First-principles data

crystal, space group, system, expt., method, remark, result
trigonal MoReS3Te, "P3m1, #156", -, -, PBE+D3(BJ), -, formation energy -0.47 eV per atom
monoclinic Co2Te3O8, "C2/c, #15", -, "a = 12.69, b = 5.211, c = 11.632 Å (single crystal, single-crystal X-ray diffraction, on the paper's own axes)", PBE+U, -, lattice constant a 12.88 Å; lattice constant b 5.283 Å; lattice constant c 11.73 Å; β of the conventional cell 98.90 °
Hg2Cd2S3Se, P3m1, -, -, LDA, without LO-TO splitting, highest zone-center phonon frequency 290 cm⁻¹
monoclinic TiCl4 (titanium(IV) chloride), "P2/c, #13", -, "TiCl4 (P21/c): volume = 29.62 Å³/atom (150 K, diffraction)", PBE+D3(BJ), -, volume 24.8 Å³ per atom
tetragonal RbCuTe, "P4/nmm, #129", -0.5% equibiaxial strain in (001), -, HSE06, -, computed smallest direct gap 1.172 eV
tetragonal TaMoO4, "I41md, #109", -, -, PBEsol, -, volume 11.3 Å³ per atom
trigonal Al3PAs2, "P3m1, #156", -, -, PBEsol, -, transverse speed of sound in a polycrystal 3.584 km/s; elastic Debye temperature 421.7 K
tetragonal Ca6N2PSb, "P4/mmm, #123", -, -, PBE0@PBE, -, computed band gap 2.19 eV
orthorhombic Ba3SrSn4O12, "Pmm2, #25", uniaxially strained by -1.2% along [100], -, rigid-ion Morse (force field), doubtful, volume 13.8 Å³ per atom
cubic Co3Fe, "Pm-3m, #221", -, -, MACE-MPA-0 (machine-learned potential), without LO-TO splitting, highest zone-center phonon frequency 216 cm⁻¹
tetragonal K2Ag2SeTe, "P4mm, #99", -1% equibiaxial strain in (001), -, PBEsol, -, lowest optical phonon at the zone centre (negative if imaginary) 27.20 cm⁻¹
BiAlO3, P4mm, -, -, GW (G0W0@PBE), -, computed band gap 2.83 eV
ZnPb4SSe4, I4mm, -, -, PET-MAD-S 1.6 (machine-learned potential), -, formation energy -0.61 eV per atom
cubic ErS (erbium monosulfide), "Fm-3m, #225", -, bulk modulus = 101.5 GPa (static compression), SevenNet-l3i5 (machine-learned potential), not the ground state, bulk modulus 102 GPa
trigonal Bi3TeSe2, "P-3m1, #164", +3% equibiaxial strain in (0001), -, PBE+D3(BJ), -, strain normal to the (0001) plane -3.466 %
hexagonal Pd6GeSi2, "P-6, #174", +1.5% equibiaxial strain in (0001), -, MACE-MPA-0 (machine-learned potential), -, volume 14.9 Å³ per atom
orthorhombic Hf3TiSi8, "C222, #21", -, -, PBE, -, lattice constant a 8.545 Å; lattice constant b 8.838 Å; lattice constant c 4.995 Å; density 7.114 g/cm³; mean distance to the nearest neighbour 2.607 Å; shortest distance from Hf to its first shell of neighbours 2.655 Å
rhombohedral CrNbCN, "R3m, #160", -, -, LDA, doubtful: it includes the strain energy of another functional's geometry, formation energy -0.62 eV per atom
CaMg2Sb2, P-3m1, +1.2% biaxial strain in the (10-10) plane, -, PBEsol, -, static dielectric constant 17.3
Mg4AsCl5, P-62m, -, -, PBEsol, -, mean electron effective mass 0.30 electron masses
tetragonal Fe3Co2Ni, "P4/mmm, #123", -2.4% equibiaxial strain in (001), -, PBEsol, -, net magnetic moment 2.04 μB per atom
bcc cesium, -, uniaxially strained by -1.6% along [001], -, vdW-DF2, -, density of states within about 0.2 eV of the Fermi level 0.973 states/eV per atom; mean Fermi velocity 6.447 10⁵ m/s
orthorhombic SiCO4, "Cmmm, #65", at 5 gigapascals, -, PBEsol+D3(BJ)-ATM, -, volume 7.0 Å³ per atom
tetragonal Ca2LaCP, "P4mm, #99", -0.75% equibiaxial strain in (001), -, r2SCAN, -, volume 25.4 Å³ per atom
cubic Ta3SiC4, "P-43m, #215", -, -, PBEsol, -, volume 13.0 Å³ per atom
ilmenite-type manganese metastannate, "R-3, #148", uniaxially strained by -0.75% along [1-100], -, LDA, -, largest spin moment on one atom 4.721 μB
Al4P3As, P-4m2, -, -, SevenNet-l3i5 (machine-learned potential), -, volume 21.4 Å³ per atom
cubic Li2AuIn, "F-43m, #216", at 5 gigapascals, -, r2SCAN, doubtful; without LO-TO splitting, highest zone-center phonon frequency 383 cm⁻¹
trigonal MgPb2SSe2, "P-3m1, #164", -, -, PET-OMat-S (machine-learned potential), -, volume 25.9 Å³ per atom
W3MoO12, I4mm, +1% biaxial strain in the (001) plane, -, PET-OMAD-S (machine-learned potential), -, "energy relative to the unstrained cell 3.705 meV/atom; mean in-plane stress, positive in tension 4.256 GPa"
hexagonal InGaS2, "P-6m2, #187", constrained to the InGaSe2 lattice, -, PBE+D3(BJ), -, elastic constant C33 7.22 GPa; elastic constant C44 6.26 GPa
ScPb2TaO6, Pmm2, -, -, LAK, doubtful: it includes the strain energy of another functional's geometry, formation energy -2.68 eV per atom